According to r2SCAN+U, triclinic NbCo₅Ba₆O₁₇ (space group P1, no. 1) has a formation energy of -2.27 eV per atom. At the r²SCAN level, VMo4GeB2 (space group I4/mcm) shows a formation energy of -0.46 eV per atom. At the r2SCAN+U level, orthorhombic CrMnGeO₆ (space group Pnc2, no. 30) shows a formation energy of -1.89 eV per atom. At the r²SCAN level, Chevrel-phase Mo₃S₄ shows a formation energy of -0.79 eV per atom. At the r²SCAN level, orthorhombic MgCaK₂P₂ (space group Ibam, no. 72) shows a formation energy of -0.88 eV per atom. At the r²SCAN level, orthorhombic Ni₅SrGe₂Si (space group Cmcm, no. 63) shows a formation energy of -0.47 eV per atom. At the r2SCAN+U level, cubic VCu₄SCl₆ (space group F4̄3m, no. 216) shows a formation energy of -0.83 eV per atom. At the r²SCAN level, orthorhombic CoCeGe₂ (space group Cmcm, no. 63) shows a formation energy of -0.63 eV per atom. At the GGA-PBE level, tetragonal Rh₇Te (space group P4/nmm, no. 129) shows a formation energy of -0.06 eV per atom. At the vdW-DF-cx level, MgPdBr6 (space group R3) shows a formation energy of -0.72 eV per atom. According to r²SCAN, tetragonal V₂TlSe₂F (space group P4/mmm, no. 123) has a formation energy of -1.33 eV per atom. At the r²SCAN level, Y3Pt2Si (space group Pnma) shows a formation energy of -1.17 eV per atom. At the r2SCAN+U level, cubic FeBa₂SbO₆ (space group Fm3̄m, no. 225) shows a formation energy of -2.43 eV per atom. According to r²SCAN, triclinic Cu₂CaO₄ (space group P1̄, no. 2) has a formation energy of -1.41 eV per atom. At the r²SCAN level, hexagonal BeNbB (space group P6₃/mmc, no. 194) shows a formation energy of -0.70 eV per atom. According to r2SCAN+U, monoclinic NiCdF₄ (space group P2₁/c, no. 14) has a formation energy of -2.37 eV per atom. At the r²SCAN level, monoclinic Ta₂Pb₃Sb₂O₁₃ (space group Cm, no. 8) shows a formation energy of -2.09 eV per atom. At the r2SCAN+U level, rhombohedral Ac₂CoNiO₆ (space group R3̄, no. 148) shows a formation energy of -2.53 eV per atom. At the HSE level, monoclinic BaTeO₃ (space group P2₁/m, no. 11) shows a formation energy of -1.95 eV per atom. According to r²SCAN, WRh (space group Pmma) has a formation energy of -0.14 eV per atom. According to r²SCAN, tetragonal Mn₄Cs₃P₃Cl₂ (space group P4/mmm, no. 123) has a formation energy of -1.19 eV per atom. Experimentally, Ba(OH)2 (P21/c) has a formation enthalpy of -946.5 kJ/mol. At the r²SCAN level, Ba(OH)2 (space group Pnma) shows a formation energy of -1.92 eV per atom. At the GGA-PBE level, Heusler SnMnPd₂ shows a formation energy of -0.38 eV per atom. According to GGA-PBE, orthorhombic TiK₂Se₃ (space group Cmc2₁, no. 36) has a formation energy of -1.25 eV per atom.